Computed values

With DFT (PBEsol), we obtain for BaSrHf2O6 (P4/mmm, No. 123) a calculated min. direct gap of 3.785 eV.
Calculations on BaSrZr2O6 (P4/mmm) (at 6 GPa) with PBE0@PBE yield a calculated min. direct gap of 6.139 eV.
Calculations on Zr2TiO6 (P-3m1, No. 164) with DFT-LDA yield a calculated min. direct gap of 2.082 eV.
With DFT-LDA, we obtain for InAlB2N4 (Pm) a calculated min. direct gap of 0.713 eV.
With SCAN, we obtain for KRbSn2O3 (R-3m) (+0.8% biaxial strain in the (0001) plane) a calculated min. direct gap of 1.200 eV.
With HSE06@PBE, we obtain for zinc-blende silicon carbide a calculated min. direct gap of 5.747 eV. Measurements on it find a smallest direct gap of 5.8 eV (3C, X5v-X1c critical point transition, assigned with band calculation, reflectivity).
Calculations on LaAlTa2O8 (C2, No. 5) (biaxial ε∥ = +1%, (100) plane) with r2SCAN meta-GGA yield a calculated min. direct gap of 4.008 eV.
Calculations on CuAu-I AlGaAs2 with HSE06@PBE yield a calculated min. direct gap of 1.572 eV.
Calculations on SnSiC2 (P-4m2, No. 115) (biaxial ε∥ = -3%, (110) plane) with HSE06@PBE yield a calculated min. direct gap of 2.768 eV.
Calculations on Al3As2Sb (Imm2, No. 44) with r²SCAN+D3(BJ) yield a calculated min. direct gap of 1.336 eV.
Calculations on Zn2HfSnO6 (R3, No. 146) (under 8 GPa) with HSE06@PBE yield a calculated min. direct gap of 4.853 eV.
With AM05, we obtain for CaAl2TiO6 (P4/mmm, No. 123) a calculated min. direct gap of 0.905 eV.
With PBE+D3, we obtain for rubidium hexafluoroarsenate (R-3, No. 148) (uniaxial strain ∥ [0001]: -0.8%) (remark: doubtful: this method may have relaxed the cell to another structure than the given one) a calculated min. direct gap of 4.522 eV.
Calculations on SiGe (Imm2, No. 44) (biaxial ε∥ = -1%, (001) plane) with B3PW91 yield a calculated min. direct gap of 1.118 eV.
Calculations on Ti3SiO8 (C2/m, No. 12) ((001) plane strained biaxially by +2%, remaining dimensions unchanged) with HSEsol yield a calculated min. direct gap of 2.831 eV.
With HSE06@PBE, we obtain for R-niobium pentoxide (uniaxial strain ∥ [010]: +1.5%) a calculated min. direct gap of 4.848 eV. When unstrained Nb2O5 (orthorhombic T-phase, Pbam) is measured, the band gap is 3.42 eV (powder, UV-vis spectroscopy).
With WC, we obtain for CsNaTe (P4/nmm, No. 129) (in the CsNaSe lattice) a calculated min. direct gap of 2.381 eV.
Calculations on Ba3ZrTi2O9 (Cmmm) (+1.6% uniaxial strain along [100], other dimensions held) with PW91 yield a calculated min. direct gap of 2.108 eV.
Calculations on In2SeS (P-6m2, No. 187) ((0001) plane strained biaxially by +1.5%, remaining dimensions unchanged) with PBE+D3(BJ) yield a calculated min. direct gap of 0.299 eV.
With PW91, we obtain for Ge2ZrTiO6 (P4/mmm) a calculated min. direct gap of 1.492 eV.
With LDA (VWN), we obtain for an atomically thin sheet of TiZr2S6 (in-plane uniaxial ε = -1.2%, ⊥ shortest lattice translation) a calculated min. direct gap of 0.484 eV.
Calculations on zinc metagermanate (C2/m, No. 12) with DFT-LDA yield a calculated min. direct gap of 1.618 eV.
With HSE06 hybrid DFT, we obtain for GeSi11 (P3m1, No. 156) a calculated min. direct gap of 2.077 eV.
With HSE06 hybrid DFT, we obtain for Sc2GaAlO6 (P-6m2) (-0.8% uniaxial strain along [0001]) a calculated min. direct gap of 5.223 eV.
With DFT-LDA, we obtain for WSSe (P-6m2, No. 187) (in the ReSSe lattice) a calculated min. direct gap of 1.156 eV. When WSSe (alloy, P63/mmc) is measured, the optical gap is 1.77 eV (1 layer, micro-photoluminescence peak).
Calculations on an atomically thin sheet of Mo2SeS3 (uniaxially strained by +1.6% along a shortest lattice vector) with PW91 yield a calculated min. direct gap of 1.670 eV.
Calculations on GeHf2O6 (C222, No. 21) (under 0.5 GPa) with DFT (PBE) yield a calculated min. direct gap of 4.614 eV.
With HSE06@PBE, we obtain for MgB2H8 (P42nm, No. 102) (biaxial ε∥ = +1%, (100) plane) a calculated min. direct gap of 6.669 eV.
Calculations on magnesium metagermanate (R32, No. 155) (biaxial ε∥ = -2.4%, (0001) plane) with SCAN yield a calculated min. direct gap of 3.906 eV. In experiments on unstrained MgGeO3 (Pbca), the optical gap is 5.68 eV (polycrystal, 295 K, diffuse reflectance).
With HSE06@PBE, we obtain for Ag2ZnGeS4 (I-4) (+1.5% biaxial strain in the (001) plane, other dimensions held) a calculated min. direct gap of 1.986 eV. Experiment gives unstrained Ag2ZnGeS4 (tetragonal, I-42m) a band gap of 2.5 eV.
With GW (G₀W₀@PBE), we obtain for wurtzite aluminum phosphide a calculated min. direct gap of 3.296 eV. Experiment gives AlP (zincblende, F-43m) a smallest direct gap of 3.63 eV (4 K, optical).
With DFT-LDA, we obtain for an atomically thin sheet of Pb2SSe (uniaxially strained in-plane by +2%, normal to a shortest lattice vector, remaining dimensions unchanged) a calculated min. direct gap of 1.433 eV.